Computed values

At the rMS-RPBEl level, In1 Mg4 Pd1 [I422] shows an electronic density of states near the Fermi level (within about 0.2 eV) of 0.332 states/eV per atom. At the PET-OMAD-S (machine-learned potential) level, C1 N1 Ta1 Ti1 [R-3m] shows a V/N of 10 Å^3/atom. According to BEEF-vdW, Ca2PtBi3 [R32] (remark: doubtful: this method may have relaxed the cell to another structure than the given one) has an electronic density of states near the Fermi level (within about 0.4 eV) of 0.615 states/eV per atom. According to r2SCAN+SOC, Ti2W2CN [Imm2] has a ΔH_f of -0.6 eV atom⁻¹. According to r2SCAN meta-GGA, CrMo2Os6Si3 [Immm] (on the lattice of CrMo2Fe6Si3) (remark: doubtful: it relaxed to a cell whose proportions differ from the given one's by over 8%) has a magnetic moment per atom of 0.2 μB/atom. According to DFT (PBEsol), Bi1 Cs1 F6 K2 [R3] (using the CsRb2BiF6 cell parameters) (remark: without LO-TO splitting) has a highest optical phonon frequency at Γ of 401 cm⁻¹. According to DFT (PBEsol), ordered Cd0.75Zn0.25O [Pm] has a V/N of 15 Å^3/atom. According to GAM, HgZnTe2 [I-42d] (at 4.5 GPa) has a lowest zone-center optical phonon frequency (negative if imaginary) of 23.09 cm⁻¹. According to r2SCAN meta-GGA, LaAuGa6 [P4/mmm] (+2% biaxial strain in the (100) plane) has a V/N of 20 Å^3/atom. According to HSE06 hybrid DFT, Be1 Cd2 Se3 [Cc] has a theoretical minimum vertical band gap of 2.265 eV. At the PET-MAD-S 1.6 (machine-learned potential) level, LaTi2Ir2 [I4/mmm] shows a V/N of 20 Å^3/atom. According to HSE06 hybrid DFT, ordered Cd0.5Hg0.5S [R3m] (P = 4.5 GPa) has a V/N of 24 Å^3/atom. At the HSE12 level, ScWV4 [F-43m] shows a theoretical band-gap energy of 0.0 eV. At the DD-r2SCANH level, Cd2 Mg2 S2 Te3 Zn1 [Cm] shows a theoretical band-gap energy of 2.2 eV. At the DFT (PBEsol) level, EuGe2-type barium disilicide (ε_[11-20] = -0.8%, uniaxial) shows a V/N of 24 Å^3/atom. Experimentally, unstrained BaSi2 (P-3m1) has a volume of 25.20 Å³/atom (diffraction). According to LDA (VWN), LaPd4Cu [Cmmm] has an electronic density of states near the Fermi level (within about 0.2 eV) of 0.512 states/eV per atom. At the AM05 level, Cl1 La2 N1 [R-3m] shows a V/N of 21 Å^3/atom. According to RS-DDH+SOC, Bi1 Br1 Ca1 S2 [C2/m] ((010) biaxial strain, ε_∥ = +3%, ε_⊥ = 0) has a theoretical minimum vertical band gap of 2.709 eV. At the r2SCAN+rVV10 level, Fe8 Pd1 [I4/mmm] shows a magnetic moment per atom of 2.5 μB/atom. At the HSE06 hybrid DFT level, antifluorite lithium oxide shows a theoretical minimum vertical band gap of 7.115 eV. At the HISS level, perovskite strontium ferrate(IV) (ε_[001] = +4.5%, uniaxial) shows a theoretical band-gap energy of 0.0 eV. Experimentally, SrFeO3 (Pm-3m) has a band gap of 0.0 eV (film, ellipsometry). According to PET-MAD-S 1.6+D3(BJ) (machine-learned potential), Li1 Nb1 Rh1 Tl1 [F-43m] (remark: without LO-TO splitting) has a highest optical phonon frequency at Γ of 354 cm⁻¹. According to PET-OMat-S (machine-learned potential), NaMgP [P4/nmm] has a V/N of 22 Å^3/atom. At the SevenNet-l3i5 (machine-learned potential) level, zinc oxide shows a highest phonon frequency at q = 0 for the cell used in the calculation of 513.0 cm⁻¹.